Task: estimate the PBE+D3(BJ) result for the (1 1 0) facet of argutite (germanium dioxide) (15.7 Å film).
Answer: theoretical band gap 1.46 eV
When bulk GeO2 (rutile, P42/mnm) is measured, the band gap is 4.68 eV (10 K, optical absorption).

Q: What does r²SCAN give for the (11-20) hexagonal Mg2PCl surface [P-6m2, #187] (6.7 Å film)?
A: The electron affinity is 2.93 eV.

Task: estimate the WC result for orthorhombic HfVB4 [Immm, #71].
Answer: theoretical band gap 0.00 eV

Q: What does HSE06@PBE give for the (11-20) rhombohedral CdZnSe2 surface [R3m, #160] (6.2 Å film)?
A: The electron affinity is 3.77 eV.

Q: What does GGA-PBE give for a neutral S-on-Sn antisite (site 4 of 4) in Pb2Sn4S3Se3 [Pm] (24-atom cell, from the pure elements)?
A: The defect formation energy is 2.24 eV.

Task: estimate the DFT-LDA result for a neutral N-site vacancy (v_N) (next to 3 Ti and 3 V) in trigonal ZrTiVN3 [P3m1, #156] (24-atom cell).
Answer: density of states within about 0.4 eV of the Fermi level 0.505 states/eV per atom, net spin moment of the cell 0.024 μB and largest spin moment on one atom 0.087 μB

Q: What does r²SCAN give for orthorhombic Y2O3 (yttrium oxide) [Pccn, #56]?
A: The volume is 14.7 Å³ per atom.
Experimentally, Y2O3 (Ia-3) has a volume of 14.91 Å³/atom (diffraction).

Q: What does GGA-PBE give for a neutral Pt-site vacancy (V_Pt) in hexagonal Sr2PtAgAs2 [P-6m2, #187] (24-atom cell) (remark: doubtful: the average over energy may be far from the value at the Fermi level itself, and can even change the other way)?
A: The density of states within about 0.4 eV of the Fermi level is 0.271 states/eV per atom.